DFT results

With OFR2, we obtain for niobium monotelluride (No. 187) a volume of 21 Å³ per atom.
Calculations on TiSnS4 (No. 156) with r²SCAN+D3(BJ) yield a volume of 21 Å³ per atom.
With SG4, we obtain for Sc2MgSi2 (No. 127) a volume of 18 Å³ per atom.
With HSE06, we obtain for Sn3C3Si2 (P3m1) a volume of 17 Å³ per atom.
Calculations on W3Rh5 (No. 38) with N12 yield a volume of 14 Å³ per atom.
Calculations on A15 V3Pt (Pm-3n) (+0.8% biaxial strain in the (001) plane) with CHGNet 0.3.0 (machine-learned potential) yield a volume of 14 Å³ per atom. Experimentally, unstrained V3Pt (Pm-3n) has a volume of 13.95 Å³/atom (diffraction).
Calculations on CoGa2 (P4/mmm) (+1% biaxial strain in the (110) plane) with PBEsol yield a volume of 15 Å³ per atom.
Calculations on GaAl2BP4 (No. 160) (-2.4% biaxial strain in the (0001) plane) with PBEsol yield a volume of 17 Å³ per atom.
Calculations on Mn5Ge (Cmmm) with PET-OMat-S (machine-learned potential) yield a volume of 12 Å³ per atom.
Calculations on LaGdLu2Co4Si4 (Imm2) with r2SCAN yield a volume of 18 Å³ per atom.
Calculations on Ru2Pt (Immm) with r2SCAN yield a volume of 14 Å³ per atom.
With PET-OMat-S+D3(BJ) (machine-learned potential), we obtain for Ti4Ni4In2SbAs (No. 82) a volume of 16 Å³ per atom.
Calculations on V7Mo (No. 139) with PET-OMat-S (machine-learned potential) yield a volume of 14 Å³ per atom.
Calculations on lanthanum copper oxysulfide (No. 129) (at 5 GPa) with r²SCAN+SOC yield a volume of 16 Å³ per atom. When LaCuOS (P4/nmm) at ambient pressure is measured, the volume is 17.00 Å³/atom (diffraction).
Calculations on Zr4TiGa (P4/mmm) with r2SCAN yield a volume of 21 Å³ per atom.
With rigid-ion Morse (force field), we obtain for MnNiO2 (No. 65) (at 8 GPa) a volume of 10 Å³ per atom.